AM05 run on CaZnGe (P6_3/mmc) (remark: without LO-TO splitting) finished: highest-frequency Γ mode without LO–TO splitting = 247 cm^-1
HSE06+D3 run on CSbO3 (R-3m) finished: density = 4.582 g/cc, average nearest-neighbor distance = 1.516 Å, a-axis length = 4.929 Å, c = 18.78 Å, average distance from Sb to its 6 nearest neighbors = 2.469 Å
PBEsol on HSE06 bands + SOC run on GeSi2 (I-4m2), -1.2% uniaxial strain along [001] finished: hole mobility μh at 300 K (averaged over directions) = 3648 cm² V⁻¹ s⁻¹, μp (∥ stress, 300 K) = 3944 cm² V⁻¹ s⁻¹, mean transverse hole mobility μh (⊥ loading axis, T = 300 K) = 3500 cm² V⁻¹ s⁻¹
HSE06 hybrid DFT run on β-iron monoboride (Pnma) (remark: doubtful) finished: lowest Γ-point phonon frequency excluding acoustic modes (imaginary reported as negative) = 184.5 cm^-1
r²SCAN+D4 run on Na2Cd2F4BrCl (I4mm) finished: formation energy = -2.3 eV atom⁻¹
rVV10 run on WHf3Te8 (P-6m2) finished: B0 = 35 GPa
rVV10 run on SnGePb (P3m1) finished: formation energy = 0.2 eV atom⁻¹
r2SCAN meta-GGA run on Ag3GeS4 (I-42m) finished: a-axis length = 5.658 Å, c = 11.18 Å, density = 4.865 g/cc, average nearest-neighbor distance = 2.339 Å
PBEsol+DMFT run on Fe5Si (Cmmm) finished: largest persistent d-electron local moment in the paramagnet = 2.185 Bohr magnetons, largest unscreened (instantaneous) d-shell local moment = 2.530 Bohr magnetons
BLYP run on zirconium(IV) oxide (Pca2_1), +3.6% shear strain between [001] and [010] finished: theoretical lowest direct bandgap = 3.851 eV; vs measured: unstrained ZrO2 (monoclinic, P21/c): smallest direct gap 5.3 eV (electron energy loss spectroscopy)
PET-OMat-S (machine-learned potential) run on Sr2PbS3 (P-3m1) finished: second-order elastic constant C44 = 39.28 GPa, ν_VRH = 0.241, longitudinal sound velocity vl (polycrystalline) = 4.322 km/s, aggregate shear-wave velocity VS = 2.525 km/s, θD from the mean sound velocity = 275.5 K
PET-OMat-S (machine-learned potential) run on MgHg2BeTe4 (P-4m2) (remark: without LO-TO splitting) finished: highest-frequency Γ mode without LO–TO splitting = 410 cm^-1
PET-OMat-S (machine-learned potential) run on Pt9Al2In (P-3m1) finished: second-order elastic constant C44 = 56.13 GPa, ν_VRH = 0.353, longitudinal sound velocity vl (polycrystalline) = 4.113 km/s, aggregate shear-wave velocity VS = 1.959 km/s, θD from the mean sound velocity = 262.6 K
HSE06 hybrid DFT run on BeCd3S4 (I-42m), on the lattice of BeCd3Se4 finished: theoretical lowest direct bandgap = 2.278 eV
r2SCAN meta-GGA run on InGa2Al2P5 (R3m) finished: lowest Γ-point phonon frequency excluding acoustic modes (imaginary reported as negative) = 50.63 cm^-1, directionally averaged lattice thermal conductivity κL at 300 K = 35.13 W/m-K, lattice thermal conductivity perpendicular to the c axis at 300 K = 43.67 W/m-K, orientation-averaged phonon thermal conductivity at 300 K for isotopically pure material = 36.00 W/m-K
MGGAC run on aluminium orthovanadate (Cmcm) finished: direction-averaged hole mass mh (harmonic mean) = 1.964 m_e
vdW-DF-cx run on Ti3Rh (Fm-3m) (remark: not the ground state) finished: N(E) within ~0.2 eV of EF = 1.596 states/eV per atom, average vF = 2.900 10⁵ m/s, near-EF spin polarization = -2.91 %, largest atomic spin magnetic moment = 0.308 Bohr magnetons
DFT (PBEsol) run on BaTiN2 (P4/nmm) (remark: doubtful) finished: direction-averaged hole mass mh (harmonic mean) = 0.775 m_e
WC run on cassiterite (tin(IV) oxide), +2.4% uniaxial strain along [001] finished: theoretical lowest direct bandgap = 0.766 eV; vs measured: unstrained SnO2 (rutile, P42/mnm): band gap 3.59 eV
HSE06 hybrid DFT run on MoSi2-type Zr2Pd (I4/mmm), +1.5% shear strain between [110] and [001] (remark: without LO-TO splitting) finished: highest-frequency Γ mode without LO–TO splitting = 238 cm^-1
r2SCAN meta-GGA run on CoCu4In (F-43m) (remark: not the ground state) finished: magnetic moment per atom = 0.3 μB per atom
MACE-MPA-0 (machine-learned potential) run on ScBr2I (P6_3/mmc), on the lattice of TlBr2I (remark: without LO-TO splitting) finished: highest-frequency Γ mode without LO–TO splitting = 156 cm^-1
PBEsol+D3(BJ) run on InSeS (P2_1/c) finished: theoretical bandgap = 1.1 eV
PET-OMAD-S (machine-learned potential) run on HfTi3Ge2 (I4mm) finished: atomic volume = 17 A^3/atom
DFT (PBEsol) run on Y3Sc2InN6 (C2/m) finished: formation energy = -1.5 eV atom⁻¹
r2SCAN meta-GGA run on ScAu4 (I4/m), +1.6% uniaxial strain along [110] (remark: without LO-TO splitting) finished: highest-frequency Γ mode without LO–TO splitting = 215 cm^-1
r²SCAN+D4 run on delta-Sb2Te, +0.75% biaxial strain in the (10-10) plane finished: N(E) within ~0.2 eV of EF = 0.068 states/eV per atom
DFT (PBEsol) run on WAlO4 (Cmmm) finished: lowest Γ-point phonon frequency excluding acoustic modes (imaginary reported as negative) = 150.3 cm^-1
r2SCAN meta-GGA run on FrRbAg2Se2 (C2/m) finished: a-axis length = 7.933 Å, lattice constant b = 4.584 Å, c = 10.45 Å, density = 5.960 g/cc, average nearest-neighbor distance = 3.002 Å, average distance from Se to its 3 nearest neighbors = 2.646 Å
HSE06 hybrid DFT run on CoPt3Si8 (Cmmm) finished: formation energy = -0.5 eV atom⁻¹
DFT (PBEsol) run on HgAs2 (Fmmm) finished: formation energy = 0.3 eV atom⁻¹
DFT (PBEsol) run on B3NP2 (Imm2), +1.2% uniaxial strain along [001] finished: lowest Γ-point phonon frequency excluding acoustic modes (imaginary reported as negative) = 286.9 cm^-1, directionally averaged lattice thermal conductivity κL at 300 K = 119.3 W/m-K, orientation-averaged phonon thermal conductivity at 300 K for isotopically pure material = 125.6 W/m-K